{"compound": "tetragonal Rb3TcO4 (rubidium technetium oxide)", "space_group": "#121", "method": "hybrid DFT (HSE06)", "enthalpy of formation [eV atom⁻¹]": -1.57}
{"compound": "GaAl2P3", "space_group": "P3m1", "system": "neutral Al-on-P antisite (site 2 of 6), 48-atom cell", "method": "DFT (r2SCAN)", "remark": "doubtful", "total spin moment per cell [μ_B]": 0.222, "highest spin moment of any atom [μ_B]": 0.032}
{"compound": "orthorhombic zinc silicon nitride", "space_group": "#33", "system": "antimony atom occupying a nitrogen lattice site (site 2 of 2), 1 in 16", "method": "DFT (r2SCAN)", "substitutional energy [eV]": 7.20}
{"compound": "Ge2SnF8", "space_group": "C2/m", "system": "sheet, 2 layers", "method": "hybrid DFT (HSE06)", "E_vac − E_CBM [eV]": 3.01}
{"compound": "tetragonal Mo-Cu-Al compound Mo5CuAl2", "space_group": "#115", "system": "neutral copper monovacancy, 32-atom cell, from the pure elements", "method": "DFT (r2SCAN)", "formation enthalpy [eV]": 1.42}
{"compound": "scheelite-type barium molybdate", "system": "nickel atom occupying a molybdenum lattice site, 1 in 4", "method": "DFT (r2SCAN)", "remark": "doubtful", "theoretical largest Eg near the Fermi energy [eV]": 1.747, "experimental value": "undoped BaMoO4 (scheelite, I41/a): optical gap 4.3 eV (powder, solid-state synthesis at 900 C, crystallite size 154 nm, UV-Vis absorption)"}
{"compound": "triclinic SbBO3", "space_group": "#2", "method": "HSE03", "theoretical bandgap [eV]": 3.90}
{"compound": "triclinic Sr3LaTa2Fe2O12", "space_group": "#1", "system": "fluorine atom occupying an oxygen lattice site (site 3 of 12), 4.17% F", "method": "HSE12s", "total spin moment per cell [μ_B]": 17, "highest spin moment of any atom [μ_B]": 4.310}
{"compound": "SrMgAgSn2", "space_group": "I-4m2", "system": "(100) surface, 11.5 Å film", "method": "PET-OMAD-S (machine-learned potential)", "surface energy σ [J/m2]": 0.74}
{"compound": "rhombohedral Ti-Pt-Zn compound Ti2Pt3Zn2", "space_group": "#166", "system": "gallium atom occupying a zinc lattice site, 1 in 8", "method": "hybrid DFT (HSE06)", "D(E) averaged from about 0.4 eV below to about 0.4 eV above EF [states/eV per atom]": 0.404}
{"compound": "ScAsTe", "system": "(010) film, about 8 Å thick (on the ordered crystal's own axes), with P for the outermost As", "method": "DFT (r2SCAN)", "valence band maximum below the vacuum level [eV]": 4.91}
{"compound": "trigonal ordered In0.5Al0.5P0.5Sb0.5(11-20) surface", "space_group": "#156", "system": "6.4 Å film", "method": "LAK", "remark": "doubtful: it includes the strain energy of another functional's geometry", "surface energy σ [J/m2]": 0.61}
{"compound": "orthorhombic ordered YSc0.5In0.5N2(110) surface", "space_group": "#25", "system": "8.4 Å film", "method": "DFT (r2SCAN)", "E_vac − E_CBM [eV]": 2.87}
{"compound": "tetragonal Fe-Au-Zn compound FeAuZn", "space_group": "#129", "system": "aluminum atom occupying an iron lattice site, 1 in 8", "method": "AM05", "remark": "doubtful: it includes the strain energy of another functional's geometry", "substitutional energy [eV]": -0.77}
{"compound": "monoclinic ordered Zr0.5Ti0.5SSe", "space_group": "#12", "method": "rev-vdW-DF2", "D(E) averaged from about 0.4 eV below to about 0.4 eV above EF [states/eV per atom]": 0.372}
{"compound": "PuPt2Si2", "space_group": "P4/nmm", "system": "(100) surface, 4.2 Å film", "method": "DFT (r2SCAN)", "remark": "not the ground state", "D(E) averaged from about 0.2 eV below to about 0.2 eV above EF [states/eV per atom]": 0.974, "near-EF spin polarization [%]": 34.06, "highest spin moment of any atom [μ_B]": 5.215}
{"compound": "Cu2MnSiS4", "space_group": "I-42m", "system": "(100) surface, 10.6 Å film", "method": "DFT-PBEsol", "E_vac − E_CBM [eV]": 5.92}
{"compound": "monoclinic ordered Rb0.5K0.5N2(010) surface", "space_group": "#12", "system": "8.9 Å film", "method": "DFT (LDA)", "D(E) averaged from about 0.2 eV below to about 0.2 eV above EF [states/eV per atom]": 0.715}
{"compound": "trigonal Ti-Ag-Al compound Ti2AgAl3", "space_group": "#156", "system": "hafnium atom occupying a titanium lattice site (site 2 of 2), 1 in 8", "method": "r2SCAN+SOC", "D(E) averaged from about 0.4 eV below to about 0.4 eV above EF [states/eV per atom]": 0.628}
{"compound": "SrCa4Ag2", "space_group": "P21/m", "system": "(100) surface, 7.7 Å film", "method": "DFT (r2SCAN)", "surface energy σ [J/m2]": 0.59}
{"compound": "tetragonal Ti-W compound Ti2W", "space_group": "#139", "system": "neutral tungsten monovacancy, 27-atom cell", "method": "DFT-PBEsol", "D(E) averaged from about 0.4 eV below to about 0.4 eV above EF [states/eV per atom]": 1.569}
{"compound": "monoclinic Hf2VTe6 (hafnium vanadium telluride)", "space_group": "#12", "system": "sheet, 2 layers", "method": "r2SCAN+D3(BJ)", "cleaving energy [J/m2]": 0.36}
{"compound": "cubic Mn5Ge3 (manganese germanide)", "space_group": "#229", "method": "DFT (LDA)", "net spin moment [Bohr magnetons per atom]": 0.61, "experimental value": "Mn5Ge3 (P63/mcm): net moment 1.62 μB/atom (on a bulk sample)"}
{"compound": "tetragonal ordered In0.8Ga0.2As0.8Sb0.2", "space_group": "#119", "method": "mBEEF", "remark": "doubtful: it includes the strain energy of another functional's geometry", "enthalpy of formation [eV atom⁻¹]": -0.28}
{"compound": "triclinic AlZn7S5Te3", "space_group": "#1", "system": "far pair", "method": "AM05", "remark": "doubtful: it includes the strain energy of another functional's geometry", "energy of the pair relative to the two isolated defects [eV]": -0.073}
{"compound": "TiMoS4", "space_group": "Cm", "system": "sheet, 1 layer", "method": "DFT (LDA)", "E_vac − E_CBM [eV]": 6.23}
{"compound": "Cs2CeCl6", "space_group": "P-3m1", "system": "(0001) surface, 18.0 Å film", "method": "N12-SX", "theoretical bandgap [eV]": 3.99}
{"compound": "monoclinic Co-Ni-Al compound CoNi2Al4(100) surface", "space_group": "#12", "system": "13.1 Å film", "method": "vdW-DF3-opt2", "remark": "doubtful: it includes the strain energy of another functional's geometry", "surface energy σ [J/m2]": 1.67}
{"compound": "Bi2In3SbTe9", "system": "sheet", "method": "hybrid DFT (HSE06)", "theoretical largest Eg near the Fermi energy [eV]": 0.662, "theoretical ε(lowest unoccupied) − ε(highest occupied) [eV]": 0.662}
{"compound": "orthorhombic AgAlTeSe", "space_group": "#24", "method": "DFT (r2SCAN)", "hole effective mass mh* harmonically averaged over directions [m₀]": 0.500, "AgAlTe2–AgAlSe2 mixing energy (I-42d endmembers as reference) [meV per atom]": 14.98}
{"compound": "orthorhombic Cu2Ga6AsP3Te4", "space_group": "#42", "method": "DFT (LDA)", "remark": "doubtful: it includes the strain energy of another functional's geometry", "CuGa3As2Te2–CuGa3P2Te2 mixing energy (P-4m2 endmembers as reference) [meV per atom]": 0.787}
{"compound": "Y4AlS3", "space_group": "Cmmm", "system": "O substituting for S (site 2 of 2), 1 in 12", "method": "DFT (r2SCAN)", "remark": "doubtful: the result may have an error that comes from the set-up or the analysis", "average distance from the dopant site to its 6 nearest neighbors [Å]": 2.723}